| Compound | Space group | System | Theory | Mean atomic volume [Å3/atom] | experiment |
|---|---|---|---|---|---|
| rocksalt zinc sulphide | Fm-3m | - | PBEsol | 16 | ZnS (16-layer polytype, P63mc): volume = 19.78 Å³/atom (diffraction) |
| monoclinic Ca1 Mg4 Sb4 Sr1 | P2/m | - | PET-OMat-S (machine-learned potential) | 30 | - |
| trigonal Al1 As1 Ga1 N1 | P3m1 | -1% biaxial strain in the (0001) plane | PBE | 17 | - |
| MgRh2Al | Fm-3m | - | PBE | 14 | - |